Calculated properties

| Crystal | Space group | Case | Method | Remark | Result | observed |
|---|---|---|---|---|---|---|
| Sr3SnTi2O9 | P4/mmm, tetragonal | - | PBE+U | - | CBM effective mass 0.75 m_0 | - |
| HfTaTi2Si4 | Pmmm, orthorhombic | - | PET-OMAD-S (machine-learned potential) | - | mean atomic volume 15.3 Å³ per atom | - |
| Pb2AsF | Pmmn, orthorhombic | - | rev-vdW-DF2 | - | mean atomic volume 25.3 Å³ per atom | - |
| ordered Ga0.5In0.5As0.5Sb0.5 | R3m, rhombohedral | - | PET-OMat-S (machine-learned potential) | without LO-TO splitting | highest-frequency Γ mode without LO–TO splitting 206 cm⁻¹ | - |
| InGaS2 | - | sheet, -1% biaxial strain in its plane | GGA-PBEsol | doubtful | EA 3.98 eV | - |
| MnBr2 (manganese bromide) | - | free-standing 2D crystal, in-plane ε_xx = ε_yy = +1% | GGA-PBE | - | total magnetic moment per atom 1.67 μB per atom | - |
| Ta2NbMo2C5 | I4/mmm, tetragonal | - | GGA-PBE | - | DOS within ~0.2 eV of E_F 0.407 states/eV per atom | - |
| InGaO2 | P4mm | - | r2SCAN+rVV10 | - | mean atomic volume 15.6 Å³ per atom | - |
| Ni3In3Sb2 | Pmm2, orthorhombic | - | GGA-PBE | - | theoretical density 7.479 g/cm^3; mean distance to the closest neighbouring atom 2.627 Å; lattice parameter a 4.636 Å; b-axis length 8.127 Å; c lattice constant 4.503 Å; average distance from the Ni site to the atoms in its nearest-neighbour shell 2.718 Å | - |
| CsCl-type rubidium bromide | Pm-3m, cubic | uniaxial strain ε = +1.5% along [110] | PW91 | doubtful | hole effective mass m_h* harmonically averaged over directions 1.138 m_0 | - |
| NaIn3 | Pm-3m | - | GGA-PBEsol | - | bulk modulus B_0 35 GPa | - |
| Si4GeSn3 | R3m | -1.6% biaxial strain in the (0001) plane | GGA-PBE | - | DOS within ~0.2 eV of E_F 0.203 states/eV per atom; strain-induced change in total energy 4.749 meV/atom; direction-averaged in-plane stress σ_ip (positive for tension) -1.889 GPa | - |
| NaPO3 (sodium metaphosphate) | R-3c, rhombohedral | - | GGA-PBE | - | CBM effective mass 1.21 m_0 | - |
| SnGe2O6 | C222 | - | RPBE | without LO-TO splitting | highest-frequency Γ mode without LO–TO splitting 948 cm⁻¹ | - |
| CoPtAl2 | P4/mmm, tetragonal | - | DFT-LDA | - | DOS within ~0.2 eV of E_F 0.533 states/eV per atom; average Fermi velocity 4.470 10⁵ m/s; spin polarization near E_F -2.67 %; highest spin magnetic moment among all atomic sites 0.552 μB | - |
| KCl (potassium chloride) | - | - | GW (G0W0 from PBE) | - | theoretical minimum direct band gap 8.047 eV | band gap = 8.4 eV (direct) |
| AgIn | P3m1 | - | SCAN | doubtful | DOS within ~0.2 eV of E_F 0.298 states/eV per atom | - |
| CaCdZnS3 | P3m1 | - | GLLB-SC | - | hole effective mass m_h* harmonically averaged over directions 0.761 m_0 | - |
| YSc4GaN6 | Cm, monoclinic | ε_biax = -0.5% in the (100) plane | PET-OMat-S (machine-learned potential) | - | strain-induced change in total energy 0.773 meV/atom; direction-averaged in-plane stress σ_ip (positive for tension) -2.052 GPa | - |
| ordered CsAl0.5Ga0.5S2 | C2, monoclinic | ε_biax = +2.4% in the (001) plane | MS2 | - | strain-induced change in total energy 1.784 meV/atom; direction-averaged in-plane stress σ_ip (positive for tension) 0.579 GPa | - |
| Fe2Co2Ni | R3m, rhombohedral | - | SevenNet-l3i5 (machine-learned potential) | - | mean atomic volume 11.2 Å³ per atom | - |
| ordered Sc0.8In0.2N | C2/m, monoclinic | +2% strain along the [100] axis, no transverse cell relaxation | GGA-PBEsol | - | strain-induced change in total energy 5.499 meV/atom; tension-positive uniaxial stress 7.892 GPa | - |
| Sm2Mn15Ni2 | R-3m, rhombohedral | - | GGA-PBE | - | lattice parameter a 8.690 Å; c lattice constant 11.63 Å | - |
| LaYAl2O6 | I-42m, tetragonal | with the lattice vectors of LaBiAl2O6 | GGA-PBEsol | - | mean distance to the closest neighbouring atom 2.012 Å; average nearest-neighbor distance at the 12-coordinate Y site 2.673 Å | - |
| ZnPbS2 | R-3m, rhombohedral | - | PET-OMat-S (machine-learned potential) | - | mean atomic volume 21.4 Å³ per atom | - |
| Zr5C2N3 | R-3m, rhombohedral | at 8 GPa | GGA-PBEsol | - | mean atomic volume 11.8 Å³ per atom | - |
| WPtSi | Amm2, orthorhombic | - | SevenNet-l3i5 (machine-learned potential) | doubtful: it relaxed to a cell whose proportions differ from the given one's by over 8%; without LO-TO splitting | highest-frequency Γ mode without LO–TO splitting 496 cm⁻¹ | - |
| Sc (scandium) | P6/mmm, hexagonal | - | WC | - | theoretical band gap 0.00 eV | Sc (P63/mmc): band gap = 0 eV (a metal, no gap) |
| ordered Cd0.5Zn0.5Se0.5Te0.5 | R3m, rhombohedral | - | GGA-PBEsol | - | DOS within ~0.2 eV of E_F 0.317 states/eV per atom; average Fermi velocity 5.478 10⁵ m/s | - |
| R8 silicon | - | +1% biaxial strain in (0001), no Poisson relaxation | SevenNet-0 (machine-learned potential) | without LO-TO splitting | highest-frequency Γ mode without LO–TO splitting 320 cm⁻¹ | unstrained Si (diamond, Fd-3m): highest zone-centre phonon = 15.56 THz (Raman spectroscopy) |
| TaNbC2 | Pmm2 | - | GGA-PBEsol | - | mean atomic volume 11.3 Å³ per atom | - |
| hexagonal BTO | - | - | rigid-ion Morse (force field) | - | mean atomic volume 13.3 Å³ per atom | volume = 13.21 Å³/atom (296 K, diffraction) |